1. ScSbO4 [No. 65], biaxially strained by -3% in the (010) plane: GGA-PBEsol computed band gap 2.16 eV
2. Y2In2Se3S3 [No. 1]: DFT-LDA computed band gap 1.18 eV
3. LiTiPdTl [F-43m]: HSE computed band gap 0.74 eV
4. Ag3AuTeSe [No. 8]: M06-SX computed band gap 0.84 eV
5. WSSe [No. 160], +1.5% equibiaxial strain in (0001), other strain components zero: DFT-LDA computed band gap 0.80 eV [lab value: WSSe (R3m): optical gap 1.77 eV (film, 1 layer, 295 K, micro-photoluminescence peak)]
6. CuAg2C3N3S3 [Cm]: HSE03 computed band gap 3.04 eV
7. Ca4Cd2SbAsBi2 [No. 8]: HSE computed band gap 0.79 eV
8. Zn2AlBiO6 [No. 146]: HSE computed band gap 2.29 eV
9. TlO3Cl [No. 160]: HSE computed band gap 5.66 eV
10. Au2InPd2Sb [P-4m2]: HSE computed band gap 0.00 eV
11. Pb4SnSe3Te2 [R3m]: GW (G0W0@r2SCAN) computed band gap 0.66 eV
12. In2Si2O7 [C2/m], +1% uniaxial strain along [001]: DD-PBE0 (remark: doubtful: the step to a band edge, which was taken from another method's bands, may not hold here) computed band gap 6.19 eV
13. Hf3TiC2N2 [P-6m2]: SG4 computed band gap 0.00 eV
14. RhTeS2 [No. 12], biaxially strained by +2.4% in the (001) plane: HSE computed band gap 0.00 eV
15. Ta2V3Cu [R-3m]: GGA-PBEsol computed band gap 0.00 eV
16. MoTi2SiC4 [No. 156]: DFT-LDA computed band gap 0.00 eV
17. YSi2 [C2/m]: HSE12+SOC computed band gap 0.00 eV [lab value: YSi2 (phase not stated): band gap 0 eV (metallic, no gap)]
18. half-Heusler ZrRhBi, +2% equibiaxial strain in (001), other strain components zero: HSE computed band gap 1.23 eV
19. Ge4SeS3 [No. 6]: r2SCAN+rVV10 computed band gap 1.29 eV
20. yttrium hypocarbide electride [No. 166], shear strain of +3% between the [11-20] and [1-100] directions: HISS computed band gap 0.00 eV [lab value: unstrained Y2C (R-3m): band gap 0 eV (metallic, no gap)]
21. In2AlGaS4 [No. 1]: HSE computed band gap 1.29 eV
22. 10H-carborundum [No. 156], +0.5% uniaxial strain parallel to [0001]: PBE0-1/3 computed band gap 4.23 eV [lab value: unstrained SiC (phase not stated): band gap 2.86 eV (298 K, one of two polymorphs)]
23. TiAl5 [No. 12]: HSE computed band gap 0.00 eV
24. GaAl3BAs5 [R3m], +0.75% biaxial strain in the (0001) plane: DD-r2SCANH+SOC computed band gap 0.82 eV